Crystal	Space group	Method	Remark	Cell volume per atom [Å^3/atom]	measured
rhombohedral NaInSe₂	R-3m	PET-MAD-S 1.6 (machine-learned potential)	-	24.0	volume = 23.79 Å³/atom (diffraction)
Ca2PdNiAs4	Pm	MACE-MPA-0 (machine-learned potential)	-	20.1	-
tetragonal WNi₃Ga₂	P4/mmm	r2SCAN	-	12.3	-
KAsF6	C2/m	MACE-MPA-0+D3(BJ) (machine-learned potential)	-	16.1	KAsF6 (R-3): volume = 14.17 Å³/atom (291 K, diffraction)
orthorhombic SrMg₅Pd₂	Immm	r2SCAN	-	22.9	-
tetragonal Ga₂PBi	I-42d	PET-MAD-S 1.6 (machine-learned potential)	-	25.4	-
tetragonal LaCo₂SiP	I4mm	PBEsol	-	15.2	-
rhombohedral Al₂Te₃	R-3	SevenNet-l3i5 (machine-learned potential)	-	27.3	-
trigonal Tl₂ZrF₆	P-3m1	HSE06	-	18.4	-
rhombohedral Ti₃WRu₄	R-3m	r2SCAN	-	14.5	-
tetragonal BaGe₃	I4/mmm	PBEsol	-	23.4	-
Na2PtO3	C2/m	MACE-MPA-0+D3(BJ) (machine-learned potential)	-	11.4	Na2PtO3 (C2/c): volume = 11.23 Å³/atom (diffraction)
hexagonal Ag₂PdSn	P-6m2	r2SCAN	-	18.9	-
tetragonal CaRh₂Ge₂	P4/nmm	PET-OMat-S (machine-learned potential)	-	18.3	-
cubic Co₂GaAl	Fm-3m	MACE-MPA-0 (machine-learned potential)	-	11.8	-
orthorhombic Li₄CuNBr₂	Immm	PBEsol	-	16.9	-
Ta2Nb2Ru5Co	Cm	r2SCAN	-	15.0	-
tetragonal Cd₂Hg₂ZnS₅	I-4m2	LDA	-	23.3	-
U2MoWB8	Amm2	r2SCAN	doubtful	10.6	-
rhombohedral BaMgAu₂	R-3m	MACE-MPA-0 (machine-learned potential)	-	27.6	-
monoclinic Ba₄Cu₃	C2/m	PBEsol	-	35.4	-
monoclinic Cd₂Ge₂PAs₃	C2	PET-OMat-S (machine-learned potential)	-	25.5	-
RhNi3Pt	Cm	MACE-MPA-0 (machine-learned potential)	-	12.7	-
monoclinic LaY₃Ni₄O₁₀	Pm	PBEsol	-	11.6	-